First-principles data

Be2Mg2SeTe3 in R3m | HSE06 | θD^el: 255.8 K
CaB2HfO6 in R-3c | PBEsol | θD^el: 458.6 K
Cs3Ag3As2 in R-3m | PBEsol | θD^el: 125.8 K
SrZn2Cl4F2 in C2/m | PBEsol | θD^el: 226.8 K
GaAlB2P4 in Amm2 | SevenNet-l3i5 (machine-learned potential) | θD^el: 564.1 K
Cs4Cd2SnSi in Amm2 | PBEsol | θD^el: 105.4 K
löllingite (FeAs2) | r2SCAN | θD^el: 543.1 K; vs lab value: Debye temperature = 510 K (single crystal, calorimetric, specific heat)
SrAg2Zn in R-3m | PBEsol | θD^el: 208.2 K
Sb3AlP3As in Amm2 | PET-MAD-S 1.6 (machine-learned potential) (remark: doubtful: it relaxed to a cell whose proportions differ from the given one's by over 8%) | θD^el: 201.8 K
Be2Sn2P3Sb in C2 | PBEsol | θD^el: 372.3 K
Sr2BaCaMg2P2As2 in Cm | PET-OMat-S (machine-learned potential) | θD^el: 278.8 K
Rb2Sb2SSe3 in P1 | PBEsol | θD^el: 127.3 K
Pb3SnTe4 in C2/m | GAM | θD^el: 169.1 K
ordered Mg0.5Cd0.5Pt in I4/mmm | HSE06 | θD^el: 279.5 K
MgSiO3 in Ibam | SevenNet-0 (machine-learned potential) | θD^el: 519.5 K; vs lab value: MgSiO3 (enstatite, Pbca): Debye temperature = 734 K (298 K, from elastic constants)
Ta5Mo3 in Pmm2 | PBEsol | θD^el: 316.2 K
In2BAl2Sb5 in Imm2 | PET-OMat-S (machine-learned potential) | θD^el: 244.4 K
NaLuPo2 in R-3m | vdW-DF-C09 | θD^el: 166.0 K
Ti2Au in I4/mmm | HSE06 | θD^el: 345.5 K
GaAl5Sb6 in Pmm2 | PET-OMAD-S (machine-learned potential) | θD^el: 272.8 K
CuCdHgAs2O8 in P1 | SevenNet-l3i5 (machine-learned potential) | θD^el: 241.5 K
K4AuICl2 in P2/m | PBEsol | θD^el: 154.8 K
ScZnIn in F-43m | PBEsol | θD^el: 330.9 K
Ti3In5 in Pmmm | HSE06 | θD^el: 326.2 K
LuInOSe2 in P4/nmm | HSE06 | θD^el: 249.9 K
BaTiP2 in R-3m | PBEsol | θD^el: 346.5 K
Hf2MnAu in P4/mmm | HSE12s | θD^el: 292.4 K
Cs2PdH3Cl in Amm2 | LC-ωPBE | θD^el: 151.5 K
SrLa2Te2F4 in I4/mmm | HISS | θD^el: 309.3 K
YSi2NbO8 in I-4m2 | PBEsol | θD^el: 678.2 K
CsInTe2 in I-4m2 | PBEsol | θD^el: 148.9 K
TlGa3Te4S4 in P1 | PET-OMat-S (machine-learned potential) | θD^el: 145.8 K